According to LDA, tetragonal Rb2ZrBr6 in I4/m, No. 87 has a computed Eg^dir of 2.645 eV.

At the MACE-MPA-0+D3(BJ) (machine-learned potential) level, trigonal Sc2InGaN4 in P3m1, No. 156 (under uniaxial strain of +1.6% in the [0001] direction, other dimensions fixed) shows an E(ε) − E(0) of 1.849 meV atom⁻¹ and an axial stress under uniaxial loading (tensile positive) of 2.636 GPa.

At the r²SCAN level, rhombohedral ordered In0.75Al0.25P in R3m, No. 160 shows a computed bandgap energy of 1.5 eV. When In0.75Al0.25P (alloy, P63mc) is measured, the band gap is 2.05 eV (nanostructure, 300 K, cathodoluminescence).

According to MACE-MPA-0 (machine-learned potential), orthorhombic Hf2TiN in Cmmm, No. 65 has a volume of 16 Å³/atom.

According to HISS, NaAgAl2S4 in I-4 (-1% biaxial strain in the (001) plane) has a volume of 22 Å³/atom.

According to r²SCAN+rVV10, trigonal Si2GeSSe5 in P3m1, No. 156 has a CBM effective mass of 0.36 m0.

At the mTASK level, P in Amm2 shows a computed bandgap energy of 1.8 eV. Experimentally, P (black phosphorus, Cmce) has a band gap of 0.36 eV (powder, microwave conductivity).

At the BEEF-vdW level, triclinic Al2SeSI2 in P-1, No. 2 (remark: without LO-TO splitting) shows a top zone-centre optical mode of 443 cm^-1.

At the GGA-PBEsol level, Zn3CdSSe2Te in P1 (+0.8% uniaxial strain along [001]) (remark: doubtful) shows a mean clamped-ion dielectric constant of 7.745 and a n∞ (orientational average) of 2.783.

According to PET-OMat-S (machine-learned potential), tetragonal V4PdZn in P4/mmm, No. 123 (cell parameters taken from V4NiZn) (remark: without LO-TO splitting) has a top zone-centre optical mode of 321 cm^-1.

At the r²SCAN level, tetragonal ScTi2InC in P4/mmm, No. 123 shows a near-Fermi-level density of states (DOS, window half-width ≈ 0.2 eV) of 0.627 states/eV per atom, a Drude ħω_p (rms average over x, y and z) of 3.230 eV, a ħω_p,ab of 3.147 eV, a c-axis Drude plasma frequency of 3.391 eV, a directionally averaged resistivity–mean free path product of 15.51 10⁻¹⁶ Ω m² and an ab-plane ρ × λ of 16.11 10⁻¹⁶ Ω m².

According to SevenNet-0 (machine-learned potential), triclinic ordered Al1.5Ga0.5Te3 in P1, No. 1 has a ΔEf of -0.4 eV per atom.

At the r²SCAN level, tetragonal Hf4ZrCu in P4/mmm, No. 123 shows a ΔEf of 0.0 eV per atom.

According to r²SCAN, TaVGa in Imma (+1% biaxial strain in the (100) plane) has a unit cell dimension a of 4.902 angstrom, a b-axis lattice constant of 5.100 angstrom, a c of 7.327 angstrom, a density of 10.94 g/cc, a nearest-neighbor distance averaged over all atoms of 2.636 angstrom and a shortest center-to-vertex distance in the V coordination polyhedron of 2.451 angstrom.

According to DD-r²SCANH, Sr2ScO3H in I4mm has a computed Eg^dir of 6.867 eV.

According to r²SCAN, L12 CoPt3 (-1.5% (001) biaxial strain) has a net magnetic moment μ of 0.8 Bohr magnetons per atom. In the lab, unstrained Co0.25Pt0.75 (Pm-3m) shows a saturation moment per atom of 0.61 μB.